BEEF-vdW run on L21 Co2FeAl finished: density of states within about 0.4 eV of the Fermi level = 0.391 states/eV per atom, spin polarisation near the Fermi level = 6.56 %, largest spin moment on one atom = 2.762 μB [lab value: CoFe0.5Al0.5 (Pm-3m): ordered moment 2.68 μB (film, 10 nm, for Fe, 300 K, XMCD sum rules)]
OFR2 run on Rb2PdF3Cl [Amm2], neutral Rb vacancy, 28-atom cell, from the pure elements (remark: doubtful: it includes the strain energy of another functional's geometry) finished: formation energy = 4.6 eV